DFT results

We ran MACE-MPA-0+D3(BJ) (machine-learned potential) on ordered Mg$_{0.4}$Zn$_{0.6}$O (Imm2, #44) (+0.5% biaxial strain in the (010) plane) and found that its volume per atom is 12 A^3/atom. When a free-standing 2D crystal of PbO (+0.75% biaxial strain in its plane) is calculated with r2SCAN+rVV10+SOC, the CBM depth below vacuum is 2.0 eV. When Ba$_{3}$Pb$_{2}$SnO$_{9}$ (Cmmm, #65) (at 10 GPa) is calculated with PET-OMAD-S (machine-learned potential), the volume per atom is 14 A^3/atom. When α-GeTe (R3m) is calculated with LDA, the lowest zone-center optical phonon frequency (negative if imaginary) is 88.12 cm^-1. We ran PBEsol on NbSiO$_{4}$ (P2, #3) (remark: doubtful) and found that its mean density of states in a window of roughly ±0.4 eV centred on E$_{F}$ is 0.356 states/eV per atom. When TaVCrC (P-3m1) (at 6 GPa) is calculated with LAK, the mean density of states in a window of roughly ±0.2 eV centred on E$_{F}$ is 0.526 states/eV per atom. We ran PBE on ordered Si$_{0.25}$Ge$_{0.75}$ (R3m, #160) and found that its ΔE$_{f}$ is 0.0 eV per atom. We ran PBE on HfGeO$_{4}$ (Cmmm, #65) and found that its hole conductivity effective mass (directional harmonic mean) is 1.756 m_0. We ran MS2 on Cs$_{2}$SnBr$_{3}$I$_{3}$ (Fmm2, #42) and found that its conduction-band effective mass is 0.29 m_0. We ran PET-OMat-S (machine-learned potential) on GeSi7 (P-43m) and found that its volume per atom is 21 A^3/atom. We ran PBE on Ca$_{3}$Ni$_{7}$B$_{2}$ (R-3m, #166) and found that its volume per atom is 13 A^3/atom. In the lab, Ca3Ni7B2 (R-3m) shows a volume of 13.71 Å³/atom (diffraction). When α-quartz SiO2 (P3121) (at 5 GPa) is calculated with Vashishta (force field), the lowest zone-center optical phonon frequency (negative if imaginary) is 131.3 cm^-1.